Calculated properties

HSE06 predicts that trigonal AlGeTe3 (space group P-31m) has a formation energy from the elements of -0.33 eV atom⁻¹. a hybrid's calculation of manganese's light (HSE06 ΔSCF on r2SCAN+U's structure, scaled to measurement) gives neighborite (sodium magnesium trifluoride) a luminescence energy of divalent manganese of 2.078 eV. r2SCAN gives the (131) face of orthorhombic ThSn2 (space group Cmcm) a work function φ of 3.83 eV. r2SCAN predicts that monoclinic Lu11Y12PdO24(O2)12 (space group Cm) has a crystal density of 7.15 g/cm3, a decomposition energy (negative if stable) of 58 meV/atom and a cohesive energy of 6.36 eV atom⁻¹. r2SCAN gives the (10-2) surface of lammerite (Cu3(AsO4)2) (space group P21/c) a surface energy σ of 0.73 J m⁻². G0W0 with the Bethe-Salpeter equation (from r2SCAN) gives monoclinic silicon(IV) sulfide (space group P21/c) a lowest direct exciton energy (G0W0+BSE) of 4.60 eV and a calculated exciton binding energy included in the optical gap of 0.49 eV. HSE06 gives trigonal barium borophosphate (space group P3221) a calculated smallest direct gap of 7.53 eV. r2SCAN gives monoclinic Sr3La4O9 (space group Cc) a crystal density of 6.13 g/cm3, a decomposition energy (negative if stable) of 38 meV/atom and a cohesive energy of 6.30 eV atom⁻¹. r2SCAN predicts that W2AlC (space group P63/mmc) has a bulk elastic modulus of 193 GPa. r2SCAN predicts that β-quartz silicon(IV) oxide has a total magnetic moment per atom of 0.00 μ_B/atom. r2SCAN gives tetragonal BeHgSi2P4 (space group I-4) a shear elastic modulus of 58 GPa and an elastic modulus (E) of 143 GPa. r2SCAN gives the (010) face of α-manganese(II) molybdate (space group C2/m) a surface energy σ of 0.36 J m⁻². r2SCAN predicts that InTa7O19 (space group P-6c2) has a bulk elastic modulus of 206 GPa. r2SCAN+rVV10, at 300 K with vibrations gives SbSiTe3 (space group R-3) a V(300 K) from r2SCAN with phonon contributions of 32.78 A^3/atom. r2SCAN+rVV10 predicts that the (210) face of orthorhombic ordered GeTe0.25Se0.75 (space group Pmn21) has a surface energy σ of 0.33 J m⁻². r2SCAN+rVV10 gives the (012) surface of Ag2Se (space group Pnma) (remark: perhaps lowered by a distortion) a surface energy σ of 0.63 J m⁻².